Simulation summary

Formula & Space group & Case & Theory & Average volume per atom [A^3/atom] & experiment \\
\hline
Si2CGe & I-42d & under biaxial strain of -1.5% in the (001) plane & GFN1-xTB (tight binding) & 15.9 & - \\
PtNiSi & P4/nmm & - & HISS+SOC & 12.3 & - \\
ZnSe & R3m & - & Stillinger-Weber (force field) & 22.8 & ZnSe (F-43m): volume = 22.55 Å³/atom (diffraction) \\
Be3ZnS2Se2 & R3m & under biaxial strain of -3% in the (0001) plane & DFT (r2SCAN) & 16.3 & - \\
Pb3SnSe4 & R-3m & - & SOGGA11 & 27.7 & - \\
EuGe2-type BaSi2 & - & under biaxial strain of -1.5% in the (0001) plane & HSEsol & 24.2 & unstrained BaSi2 (P-3m1): volume = 25.20 Å³/atom (diffraction) \\
LaAu5 & F-43m & - & vdW-DF3-opt1 & 20.1 & - \\
TeSe2 & R-3m & - & r2SCAN+D3(BJ) & 27.9 & - \\
Sr4PtAu & P4/mmm & - & hybrid DFT (HSE06) & 36.1 & - \\
Al2TaC3 & P-3m1 & -2% biaxial strain in the (10-10) plane & MACE-MPA-0 (machine-learned potential) & 10.2 & - \\
Hf4TaNbC6 & C2/m & - & SOGGA11 & 12.2 & - \\
CsKNaAu3Bi2 & R3m & - & AM05 & 30.6 & - \\
V3Zn6Al2Ga & C2/m & -1.5% biaxial strain in the (001) plane & hybrid DFT (HSE06) & 13.6 & - \\
Cd3HgSTe3 & P3m1 & - & r2SCAN+SOC & 32.6 & - \\
RbCdGaBr6 & P312 & - & r2SCAN-L & 34.9 & - \\
Mg4CdO5 & C2/m & - & DFT (PBEsol) & 10.1 & - \\
ferroelectric LiNbO3 & - & under biaxial strain of +0.5% in the (0001) plane & DFT (PBEsol) & 10.6 & unstrained LiNbO3 (R3c): volume = 10.61 Å³/atom (293 K, diffraction) \\
TiAl & Cmcm & - & MACE-MPA-0 (machine-learned potential) & 16.2 & - \\
B2 KH & - & - & DFT (r2SCAN) & 19.1 & KH (Fm-3m): volume = 23.15 Å³/atom (diffraction) \\
La2AuGe & Fm-3m & - & DFT (LDA) & 25.0 & - \\
SrP2O6 & P-31m & - & DFT (PBEsol) & 10.8 & SrP2O6 (P21/c): volume = 13.76 Å³/atom (diffraction) \\
Mg6IrRh2 & P-3m1 & - & BEEF-vdW & 17.1 & - \\
BaSrAl4S4Se4 & C222 & - & DFT (r2SCAN) & 26.6 & - \\
Sc4Ga3N7 & R3m & - & r2SCAN+rVV10 & 10.5 & - \\
Ti6PtAu & Pm-3 & - & rSCAN & 16.1 & - \\
CaSnO3 & Imma & - & PET-OMat-S (machine-learned potential) & 13.0 & CaSnO3 (Pm-3m): volume = 10.97 Å³/atom (diffraction) \\
Be4CdTe5 & I-4m2 & - & DFT (PBEsol) & 24.2 & - \\
Ni2CuSi & I4/mmm & - & hybrid DFT (HSE06) & 10.8 & - \\
SnZnS2 & P6_3mc & - & rVV10 & 24.3 & - \\
GaAl6BN8 & P-4m2 & -1% biaxial strain in the (001) plane & PET-OMat-S (machine-learned potential) & 10.0 & - \\
BaCu2Sn2 & C2/m & - & r2SCAN+SOC & 24.4 & - \\
BaO & P6_3/mmc & - & SCAN+rVV10 & 24.5 & - \\